Computed values

## WGeSi (#8), neutral missing Ge atom ($\mathrm{v_{Ge}}$) (next to 2 Ge, 3 Si and 5 W), 36-atom cell
r²SCAN results
average outward breathing displacement of the defect's nearest neighbours: -0.054 angstrom
greatest distance moved by any host atom: 0.196 angstrom

## (11-20) rhombohedral Au1 Co1 Hf2 Sn2 surface (No. 160), 6.6 Å slab
LDA results
work function φ: 4.5 eV

## Al$_{3}$Ag (#166)
vdW-DF-C09 results
electronic density of states near the Fermi level (within about 0.2 eV): 0.348 states/eV per atom

## Ge13Si (R3m), neutral Ge vacancy (site 10 of 13), 42-atom cell, Ge-rich
GGA-PBEsol results
remark: doubtful
ΔE$_{f}$: 2.1 eV

## α-cristobalite germanium dioxide (#92), Ga substituting for Ge ($\mathrm{Ga_{Ge}}$), 12.5% Ga
PBE+D3 results
net spin magnetisation per cell: 1 Bohr magnetons
max. atomic spin moment m$_{s}$: 0.186 Bohr magnetons

## TiCoSi (P-62m), (10-10) surface, 10.3 Å film
GGA-PBEsol results
surface energy: 3.1 J/m²

## Ru$_{2}$CaBa$_{3}$O$_{9}$ (#164), neutral missing Ru atom ($\mathrm{v_{Ru}}$), 30-atom cell, from the pure elements
GGA-PBEsol results
ΔE$_{f}$: 7.7 eV

## Sn$_{3}$ZrS$_{4}$Se$_{4}$ (#156), Cl substituting for S ($\mathrm{Cl_{S}}$) (site 1 of 4), 1 in 12
BLYP results
remark: doubtful
net spin magnetisation per cell: 0.362 Bohr magnetons
max. atomic spin moment m$_{s}$: 0.029 Bohr magnetons

## AlGa$_{3}$In$_{2}$SbAs$_{5}$ (#8)
PET-OMat-S (machine-learned potential) results
G$_{VRH}$: 28.91 GPa
modulus of elasticity (Hill average): 73.08 GPa
maximum zone-centre phonon frequency ω$_{max}$ of the modelled cell: 319.4 cm⁻¹
alloy formation enthalpy from the Cm parent compounds In$_{2}$Ga$_{3}$AlAs$_{6}$ and In$_{2}$Ga$_{3}$AlSb$_{6}$: 25.10 meV atom⁻¹

## ordered Hf$_{0.8}$Zr$_{0.2}$Se$_{2}$ (#12), 2D sheet, 2 layers
PBE+D3(BJ) results
CBM depth below vacuum: 5.1 eV

## Li2AgAl (F-43m)
GGA-PBE results
average volume per atom: 16 Å^3/atom
experiment: volume 16.00 Å³/atom (diffraction)

## ordered Hf$_{0.75}$Zr$_{0.25}$Se$_{2}$ (#164), 2D sheet, 1 layer
HSE06@PBE results
ionization energy: 5.9 eV